Calculated properties

Sn2CuAu (P-3m1) by PET-OMat-S (machine-learned potential) => volume per atom 22 Å³/atom
TaN (I4_1md) by rSCAN => volume per atom 11 Å³/atom; vs lab value: TaN (P6/mmm): volume = 11.31 Å³/atom (diffraction)
Ga3Sb2P (Imm2) by GGA-PBEsol => volume per atom 25 Å³/atom
CuPt-ordered Ga0.5Al0.5As by MACE-MPA-0 (machine-learned potential) => volume per atom 24 Å³/atom
LaMg2In9 (P-3m1) by GGA-PBE => volume per atom 26 Å³/atom
CuAu-ordered InGaP2 (P-4m2) by PET-OMat-S (machine-learned potential) => volume per atom 24 Å³/atom
ordered Mg0.5Zn0.5O (P4/mmm) by PBEsol+D3 => volume per atom 9 Å³/atom
GeNiSi (F-43m) by GGA-PBE => volume per atom 15 Å³/atom
ZrHf2CN2 (C2) by MACE-MPA-0 (machine-learned potential) => volume per atom 12 Å³/atom
Cd2ZnCl6 (C2/m) by PET-OMAD-S+D3(BJ) (machine-learned potential) => volume per atom 22 Å³/atom
HfZrTiN3 (Imm2) by r²SCAN => volume per atom 11 Å³/atom
VAs (P6_3/mmc) by PET-OMat-S (machine-learned potential) => volume per atom 15 Å³/atom
zinc-blende GeC by WC => volume per atom 12 Å³/atom
SnF2 (Fm-3m) by PET-MAD-S 1.6 (machine-learned potential) => volume per atom 16 Å³/atom; vs lab value: SnF2 (P212121): volume = 18.11 Å³/atom (diffraction)
ordered W0.6Mo0.4 (Fmmm) by EAM (force field) => volume per atom 16 Å³/atom
InGa2As3 (P3m1) by PET-OMat-S (machine-learned potential) => volume per atom 26 Å³/atom
TiZrSrBaO6 (Pmmm) by GGA-PBEsol => volume per atom 13 Å³/atom
WGeSi (Cmmm) by GGA-PBE => volume per atom 15 Å³/atom
NiIrSi2 (Pmm2) by MACE-MPA-0 (machine-learned potential) => volume per atom 13 Å³/atom
PdSe2 (Pa-3) by GGA-PBEsol => volume per atom 19 Å³/atom; vs lab value: PdSe2 (Pbca): volume = 21.20 Å³/atom (diffraction)
SiC (P63/mmc) by GGA-PBE => volume per atom 9 Å³/atom; vs lab value: SiC (R3m): volume = 10.35 Å³/atom (diffraction)
AlIn2BP4 (Cm) by r²SCAN => volume per atom 20 Å³/atom
m-HfO2 by SevenNet-0 (machine-learned potential) => volume per atom 12 Å³/atom; vs lab value: volume = 11.53 Å³/atom (diffraction)
ZrTiS4 (Cmmm) by MACE-MPA-0 (machine-learned potential) => volume per atom 21 Å³/atom
PtZrS2Se2 (Pm) by PBE+D3(BJ) => volume per atom 21 Å³/atom
double perovskite ReBa2NaO6 by GGA-PBEsol => volume per atom 14 Å³/atom; vs lab value: volume = 14.18 Å³/atom (diffraction)
AlScO3 (Imma) by SevenNet-l3i5 (machine-learned potential) => volume per atom 10 Å³/atom; vs lab value: AlScO3 (Pnma): volume = 9.30 Å³/atom (diffraction)
AuNa3 (Fm-3m) by PET-OMat-S (machine-learned potential) => volume per atom 25 Å³/atom
AlGaInSb3 (P3m1) by PBE+D3(BJ) => volume per atom 31 Å³/atom
Ag3Ni (Pm-3m) by EAM (force field) => volume per atom 16 Å³/atom
SnCuCo (P6_3/mmc) by SevenNet-0 (machine-learned potential) => volume per atom 15 Å³/atom
ordered RbCl0.5Br0.5 (P4/mmm) by PET-OMAD-S (machine-learned potential) => volume per atom 38 Å³/atom